| compound | space group | case | method | remark | result | experiment |
|---|---|---|---|---|---|---|
| tetragonal indium aluminum antimonide InAlSb2 | P-4m2 | - | GGA-PBE | - | mean atomic volume 33.3 Å³/atom | - |
| ZnO | P42/mnm | - | LDA+U | - | G_VRH 40.18 GPa; polycrystalline Young's modulus (Hill) 110.9 GPa; relative energy vs. the sphalerite-type polymorph 29.56 meV per atom; ν_VRH 0.380; speed of sound (longitudinal, polycrystalline) 5.881 km/s | ZnO (P63mc): Young's modulus = 127 GPa; ZnO (hexagonal, point group 6mm, P63mc): longitudinal speed of sound = 6400 m/s (single crystal, extensional mode); ZnO (wurtzite, P63mc): Poisson's ratio = 0.357 (single crystal, 293 K, Hill average from single-crystal constants, ultrasonic pulse); ZnO (zincite, P63mc): shear modulus = 44.2 GPa (polycrystal, 298 K, 99% dense, ultrasonic interferometry) |
| M'-YTaO4 | P2/c | -0.8% biaxial strain in the (001) plane | GLLB-SC | - | calculated bandgap 6.65 eV | unstrained YTaO4 (P2/c): band gap = 5.1 eV (powder, absorption edge and luminescence excitation) |
| LiBiCl4 | - | sheet | HSEsol | - | calculated bandgap 3.76 eV | - |
| trigonal potassium lithium iron fluoride K2LiFeF6 | P-3m1 | - | PBE+U | - | mean atomic volume 15.0 Å³/atom | - |
| orthorhombic magnesium hafnium titanium oxide MgHfTiO5 | Amm2 | - | GGA-PBEsol | - | longest Ti–neighbour distance in the first coordination sphere 2.170 Å | - |
| orthorhombic Ga3PSb2 | Imm2 | - | GGA-PBEsol | - | G_VRH 36.66 GPa; polycrystalline Young's modulus (Hill) 91.36 GPa | - |
| tetragonal ThCo2Sn2 intermetallic | P4/nmm | NM calculation | rVV10 | doubtful: it includes the strain energy of another functional's geometry | E − E(FM start) 30.12 meV per Co atom | - |